Computed values

Ag2CuPTe4 [I-4, No. 82], Zn_{Cu}, on 1 of 4 sublattice sites by HSE (remark: doubtful) -> calculated largest gap near E_F 0.511 eV
silver aluminum sulfide [P3m1], bismuth dopant on an aluminum site, site fraction 1/9 by RS-DDH -> calculated largest gap near E_F 2.259 eV, calculated highest occupied to lowest unoccupied eigenvalue gap 2.259 eV; vs experimental value: undoped AgAlS2 (I-42d): band gap 3.13 eV (single crystal, room-temperature gap)
Rb2Sr4Bi2O9F [Cm, No. 8], distant pair by TPSSh (remark: doubtful) -> calculated largest gap near E_F 1.284 eV
ilmenite-type LiNbO3 [R-3] by HSE -> calculated largest gap near E_F 5.513 eV, calculated highest occupied to lowest unoccupied eigenvalue gap 5.513 eV; vs experimental value: LiNbO3 (R3c): optical gap 3.78 eV (single crystal, indirect, non-reduced crystal, optical absorption)
MgZnO2 [P2/m, No. 10], Vac_{O}^0 (next to 5 Mg and 1 Zn), 32-site supercell by r²SCAN -> calculated largest gap near E_F 1.815 eV, calculated highest occupied to lowest unoccupied eigenvalue gap 1.815 eV; vs experimental value: Mg0.5Zn0.5O (alloy): band gap 4.5 eV (film, metastable solid solution)
Sr4N2BrI [R-3m, No. 166], O_{N}, on 1 of 8 sublattice sites by HSE -> calculated largest gap near E_F 2.498 eV, calculated highest occupied to lowest unoccupied eigenvalue gap 0.000 eV
Na2HfI6, free-standing 2D crystal by HSEsol -> calculated largest gap near E_F 3.330 eV, calculated highest occupied to lowest unoccupied eigenvalue gap 3.330 eV
CdHgSSe [P3m1, No. 156], Te_{S} (next to 4 Cd), on 1 of 9 sublattice sites by HSE -> calculated largest gap near E_F 0.516 eV, calculated highest occupied to lowest unoccupied eigenvalue gap 0.516 eV
Mg3IrO6 [R-3, No. 148] by sX-LDA (remark: not the ground state) -> calculated largest gap near E_F 1.504 eV, calculated highest occupied to lowest unoccupied eigenvalue gap 1.504 eV, largest local magnetic moment (spin contribution) 1.901 μ_B
La3CdAlS7 [P63, No. 173], Cd_{i}^0, 24-site supercell by HSE -> calculated largest gap near E_F 1.564 eV, calculated highest occupied to lowest unoccupied eigenvalue gap 1.202 eV
Fr2PdSe2 [Immm, No. 71], Cl_{Se}, on 1 of 14 sublattice sites by MN15 -> calculated largest gap near E_F 2.700 eV, calculated highest occupied to lowest unoccupied eigenvalue gap 2.700 eV, net magnetic moment of the simulation cell (spin only) 1 μ_B, largest local magnetic moment (spin contribution) 0.479 μ_B
Ruddlesden-Popper Sr2TiO4 [I4/mmm] by HSE -> calculated largest gap near E_F 3.510 eV, calculated highest occupied to lowest unoccupied eigenvalue gap 3.510 eV; vs experimental value: band gap 3.33 eV (Ruddlesden-Popper n=1 layered perovskite, tetragonal, powder, UV-Vis diffuse reflectance)
Ge2N2O [Cmc21, No. 36], Re_{Ge}, 12.5% Re doping by B3LYP -> calculated largest gap near E_F 2.088 eV, calculated highest occupied to lowest unoccupied eigenvalue gap 2.066 eV, net magnetic moment of the simulation cell (spin only) 1 μ_B, largest local magnetic moment (spin contribution) 0.448 μ_B
tetragonal BaTiO3 [P4mm] by DD-r2SCANH -> calculated largest gap near E_F 3.565 eV, calculated highest occupied to lowest unoccupied eigenvalue gap 3.565 eV; vs experimental value: band gap 3.3 eV (tetragonal)
Cu2CdSiSe4 [Pmn21], Bi substituting for Si, 1 in 4 by HSE -> calculated largest gap near E_F 1.232 eV, calculated highest occupied to lowest unoccupied eigenvalue gap 0.000 eV
Sc2Te3 [P-1, No. 2], Vac_{Te}^0 (5-fold site), 30-site supercell by HSE (remark: doubtful: the moment doesn't fit the electron count, so bands are partly filled on this k-mesh) -> calculated largest gap near E_F 0.712 eV, calculated highest occupied to lowest unoccupied eigenvalue gap 0.000 eV, net magnetic moment of the simulation cell (spin only) 1 μ_B, largest local magnetic moment (spin contribution) 0.128 μ_B
In2Al3N5 [C2], Mg substituting for Al (site 1 of 2), 1 in 9 by LC-ωPBE (remark: doubtful) -> calculated largest gap near E_F 4.788 eV, calculated highest occupied to lowest unoccupied eigenvalue gap 4.788 eV
In5Al3P2As6 [Cm, No. 8] by HSE -> calculated largest gap near E_F 1.306 eV, calculated highest occupied to lowest unoccupied eigenvalue gap 1.306 eV
MgCd3S3Te [Cm, No. 8], Vac_{Cd}^0 (site 4 of 6), 32-site supercell by r2SCAN+D4 -> calculated largest gap near E_F 1.399 eV, calculated highest occupied to lowest unoccupied eigenvalue gap 1.399 eV
Bi5SbS4Te5 [P3m1], As substituting for S (site 1 of 4), 1 in 12 by HSE06+D3(BJ) -> calculated largest gap near E_F 0.732 eV, calculated highest occupied to lowest unoccupied eigenvalue gap 0.000 eV
KYSiS4 [P21], Zr substituting for Y, 1 in 4 by HSE -> calculated largest gap near E_F 2.168 eV, calculated highest occupied to lowest unoccupied eigenvalue gap 1.435 eV, net magnetic moment of the simulation cell (spin only) 1 μ_B, largest local magnetic moment (spin contribution) 0.603 μ_B
InAl5As6 [C2] by GW (G0W0@PBE) -> calculated largest gap near E_F 1.816 eV, calculated highest occupied to lowest unoccupied eigenvalue gap 1.816 eV
Zn2SSe [Cm, No. 8], Se_{S}^0 (site 2 of 4), 32-site supercell by rev-vdW-DF2 -> calculated largest gap near E_F 1.506 eV, calculated highest occupied to lowest unoccupied eigenvalue gap 1.506 eV
SnGe3Se8 [C2, No. 5] by CAM-B3LYP -> calculated largest gap near E_F 5.128 eV, calculated highest occupied to lowest unoccupied eigenvalue gap 5.128 eV